Simulation summary

## Li$_{4}$CaSn$_{4}$Te$_{7}$ (P$\bar{3}$m1)
r2SCAN+rVV10 results
calculated Kane energy E$_{P}$ of the lowest direct interband transition: 0.47 eV

## Hf$_{3}$InC$_{2}$ MAX phase
r2SCAN+rVV10 results
atomic volume: 16 Å³/atom

## RbInMo2O8 (P-3)
r2SCAN+rVV10 results
crystal density: 4.19 g/cm³
signed distance to the hull of all other phases (positive above): 18 meV/atom
cohesive energy: 5.34 eV atom⁻¹

## Na$_{2}$LuInO$_{4}$ (R$\bar{3}$m)
r2SCAN+rVV10 results
net magnetization: 0.0 μB/atom

## Sr$_{5}$Ni$_{2}$Se$_{3}$ (Cmmm)
r2SCAN results
site magnetic moment (max.): 0.68 μ_B
spontaneous magnetization: 0.00 T
energy change from FM to the most stable non-FM ordering: -18 meV per magnetic atom

## NbGeAs (P4/nmm)
r2SCAN results
minimum over directions of the r2SCAN phonon-limited resistivity ρ at 300 K: 56.46 micro-ohm cm

## Si$_{2}$P$_{4}$O$_{3}$F$_{2}$ (P$\bar{1}$)
r2SCAN+rVV10 with independent particles and HSE06's gap results
ion-clamped dielectric constant within the independent-particle approximation (IPA): 5.49
polarization anisotropy of the absorption onset: 1.48 eV
theoretical maximum solar cell efficiency for a film 500 nm thick: 31.0 %
α at λ = 589 nm: 3.19 per μm

## K2PtBr6 (I4/m)
r2SCAN+rVV10 results
E$_{f}$: -1.1 eV atom⁻¹
measured: K2PtBr6 (Fm-3m): formation enthalpy = -1040 kJ/mol (single crystal, 298 K)

## Li$_{8}$BaPd (R3m)
the learned potential PET-MAD, at its own relaxed structure and not DFT's results
volume after relaxation with a machine learning potential: 22.59 Å³/atom
ML-potential energy of formation for structures optimised with the same potential: -0.093 eV atom⁻¹
ΔE$_{MLIP}$ vs. competing phases (all phases MLIP-relaxed): 37 meV/atom

## Li$_{8}$GeO$_{6}$ (P6$_{3}$cm)
r2SCAN results
net magnetization: 0.0 μB/atom

## SrCaZr$_{2}$O$_{6}$ (P2$_{1}$/m)
G₀W₀@r2SCAN results
minimum direct G0W0 band gap (r2SCAN starting point): 6.06 eV
difference between the direct and fundamental band gaps (G0W0 from r2SCAN): 0.03 eV

## KSi$_{2}$N$_{3}$ (Cmc2$_{1}$)
a calculation of effective masses (r2SCAN on HSE06's structure, without spin-orbit coupling) results
effective hole mass m$_{h}$* along the direction of smallest mass: 0.53 m₀
effective hole mass m$_{h}$* along the direction of largest mass: 2.55 m₀
VB1–VB2 splitting at the VBM: 0.47 eV
minimum energy separation to the next conduction band for states near the CBM: 0.00 eV
minimum splitting between the top two valence bands near the VBM: 0.39 eV

## Y$_{2}$Pb$_{5}$Sn (Pmmm)
r2SCAN results
atomic volume: 28 Å³/atom

## Hg$_{3}$In$_{2}$Se$_{5}$I$_{2}$ (P1)
r2SCAN+rVV10 results
atomic volume: 31 Å³/atom

## Pb$_{2}$(CO$_{3}$)I$_{2}$ (P2$_{1}$/c)
r2SCAN results
lowest direct bandgap of the r²SCAN bands used as model input: 2.56 eV

## titanium(III) nitride
isotropic Eliashberg theory in PBEsol results
superconducting transition temperature from isotropic Eliashberg theory: 8.6 K
measured: superconducting temperature = 5.6 K (rock-salt (B1))

## TeO2 (Pbcn)
r2SCAN results
crystal density: 4.96 g/cm³
cohesive energy: 3.69 eV atom⁻¹
measured: TeO2 (P41212): cohesive energy = 3.57 eV per atom (heats of formation); TeO2 (paratellurite, P41212): density = 5.9 g/cm³ (single crystal, 293 K)

## TaBe2 (P6/mmm)
r2SCAN results
net magnetization: 0.0 μB/atom

## CaCd$_{2}$Ge$_{2}$ (I4/mmm)
r2SCAN+rVV10 results
atomic volume: 23 Å³/atom

## BiSBr (Pnma)
HSE06+D3 results
calculated lowest direct bandgap: 2.84 eV
crystal density: 6.87 g/cm³
signed distance to the hull of all other phases (positive above): -42 meV/atom
measured: density = 6.83 g/cm³ (298 K, X-ray); BiSBr (Pnma): smallest direct gap = 2.03 eV (film, photothermal deflection spectroscopy)

## Ba$_{2}$GeSe$_{4}$ (P2$_{1}$/m)
r2SCAN+rVV10 results
remark: without LO-TO splitting
highest optical phonon frequency at Γ: 291 cm^-1

## Ba$_{5}$Sb$_{2}$Te$_{5}$F$_{6}$ (Cm)
rev-vdW-DF2 results
atomic volume: 28 Å³/atom

## argentic oxide (C2)
r2SCAN results
E$_{f}$: -0.1 eV atom⁻¹
measured: AgO (P21/c): formation enthalpy = -12.15 kJ/mol (298 K)

## C15 YIr$_{2}$
r2SCAN results
net magnetization: 0.0 μB/atom

## BiGaSe3 (Cm)
r2SCAN, of the electrons alone, at long wavelengths results
birefringence magnitude: 0.381
index of refraction: 2.981

## Li2MgZn (F-43m)
r2SCAN results
electrical resistivity of a square nanowire 8 nm wide at 300 K (r2SCAN): 19.7 micro-ohm cm

## Li$_{2}$Ti$_{3}$CuBi$_{3}$ (P6$_{3}$/mcm)
r2SCAN+rVV10 results
E$_{f}$: -0.3 eV atom⁻¹

## LiY3SiS7 (P63)
r2SCAN results
net magnetization: 0.0 μB/atom

## LaAgTa$_{2}$O$_{7}$ (I$\bar{4}$m2)
DD-r2SCANH with spin-orbit coupling results
excess of the smallest direct bandgap over the fundamental bandgap at the DD-r2SCANH level: 0.00 eV

## BaCdSbP (I4/mmm)
r2SCAN+rVV10 results
atomic volume: 28 Å³/atom

## Sr$_{2}$Mg$_{2}$Hg (Immm)
r2SCAN, from the optical spectrum results
plasma frequency of the Drude term: 3.50 eV

## CdZnSe$_{2}$ (R3m)
r2SCAN+rVV10 results
crystal density: 5.51 g/cm³
signed distance to the hull of all other phases (positive above): 27 meV/atom
cohesive energy: 2.85 eV atom⁻¹